DFT results

Within DFT-r2SCAN, CdHfN2 (I41/amd) is found to have an average volume per atom of 12.7 Å3/atom. Within HISS+SOC, SrAg2GeS4 (I222) is found to have an average volume per atom of 22.6 Å3/atom. HgCuAgGeSe₄ (I4̄, no. 82) (under biaxial strain of -0.5% in the (100) plane) was studied in N12, where its average volume per atom equals 24.5 Å3/atom. Within DFT-PBEsol, InAl₃PAsSb₂ (Cm, no. 8) is found to have an average volume per atom of 26.4 Å3/atom. Within HISS+SOC, SnIn (P1̄, no. 2) is found to have an average volume per atom of 26.7 Å3/atom. AgY₂O₂ (Fmmm, no. 69) was studied in MACE-MPA-0 (machine-learned potential), where its average volume per atom equals 18.7 Å3/atom. thortveitite-type Y₂Si₂O₇ (under biaxial strain of -0.75% in the (100) plane) was studied in DFT-PBEsol, where its average volume per atom equals 12.8 Å3/atom. When unstrained Y2Si2O7 (C2/m) is measured, the volume is 12.91 Å³/atom (100 K, diffraction). Within DFT-HSE06, W₅NbTa₄ (P4/mmm, no. 123) is found to have an average volume per atom of 16.7 Å3/atom. CrB-type PdZr was studied in DFT-r2SCAN, where its average volume per atom equals 19.0 Å3/atom. La₂Y₂PSbBi₂ (P2/m, no. 10) (under biaxial strain of +1.2% in the (100) plane) was studied in PET-MAD-S 1.6 (machine-learned potential), where its average volume per atom equals 31.9 Å3/atom. Within WC, SiC (Imm2, no. 44) (at p = 8 GPa) is found to have an average volume per atom of 11.0 Å3/atom. When SiC (24-layer polytype, R3m) at ambient pressure is measured, the volume is 10.37 Å³/atom (diffraction). Within r2SCAN+rVV10, Pt₂Si (Fm3̄m, no. 225) is found to have an average volume per atom of 15.3 Å3/atom. Experiment gives Pt2Si (I4/mmm) a volume of 15.49 Å³/atom (diffraction).